Pb₂HgSe₃ (lead mercury selenide) [#164] was studied in SCAN (remark: doubtful: it includes the strain energy of another functional's geometry), where its heat of formation equals -0.15 eV per atom.

Within PBE, SrSc₂Si₂ (strontium scandium silicide) [#99] is found to have an atomic volume of 31.8 Å^3/atom.

Within MACE-MPA-0 (machine-learned potential), fluorite-type magnesium fluoride (at 8 GPa) is found to have an atomic volume of 9.5 Å^3/atom. In experiments on MgF2 (P42/mnm) at ambient pressure, the volume is 10.88 Å³/atom (diffraction).

YScAl4N6 [Cm] (-1.5% biaxial strain in the (001) plane) was studied in PBE, where its harmonic mean of the directional hole effective masses equals 0.493 m_0, its E_strained − E_unstrained equals 3.117 meV/atom and its average in-plane stress (tensile positive) equals -3.561 GPa.

MgHgO₂ (magnesium mercury oxide) [#156] was studied in PBEsol, where its a equals 3.370 angstrom, its lattice constant c equals 5.843 angstrom, its density equals 7.421 g/cm3 and its mean distance to the closest neighbouring atom equals 2.027 angstrom.

Within PBE+D3(BJ), PbSn₉ intermetallic [#5] is found to have a total density of states (TDOS) at EF of 0.455 states/eV per atom.

La₅YO₉ (lanthanum yttrium oxide) [#156] (-1.5% biaxial strain in the (11-20) plane) was studied in PBE, where its out-of-plane strain ε⊥ for the (112̄0) orientation equals 1.592 %.

HfTaTiSi₆ (hafnium tantalum titanium silicide) [#3] was studied in MACE-MPA-0 (machine-learned potential), where its lowest q = 0 optical phonon frequency ν_opt (minus sign if imaginary) equals 110.6 1/cm.

Within vdW-DF2, indium bismuthide [#166] is found to have a total density of states (TDOS) at EF of 0.776 states/eV per atom, a Fermi-surface average of vF of 8.075 10⁵ m/s and a ΔE relative to F4̄3m of 131.3 meV/atom.

Within LDA, ZrSnS4 [P-3m1] is found to have a lowest q = 0 optical phonon frequency ν_opt (minus sign if imaginary) of 34.94 1/cm.

Within PBE+D3(BJ), WMo3Se8 [Imm2] is found to have a theoretical smallest direct gap of 1.161 eV.

Within PBE, AgCuAu₂Sn₂ intermetallic [#71] (+1.5% uniaxial strain along [001]) is found to have an a of 4.005 angstrom, a b-axis lattice constant of 4.270 angstrom, a lattice constant c of 13.99 angstrom, a density of 11.15 g/cm3, a mean distance to the closest neighbouring atom of 2.788 angstrom and a shortest center-to-vertex distance in the Sn coordination polyhedron of 2.803 angstrom.

Y₃CrO₆ (yttrium chromium oxide) [#36] was studied in PBE+U, where its largest on-site spin moment equals 2.920 Bohr magnetons.

Within PBE, Al₈P₇As [#8] (+2% biaxial strain in the (010) plane) (remark: doubtful) is found to have a CBM effective mass of 0.20 m_0.

A sheet of SnSe (+1.2% biaxial strain in its plane) was studied in LDA, where its CBM depth below vacuum equals 3.81 eV.

gadolinium tantalate [#13] was studied in MACE-MPA-0 (machine-learned potential), where its heat of formation equals -3.41 eV per atom.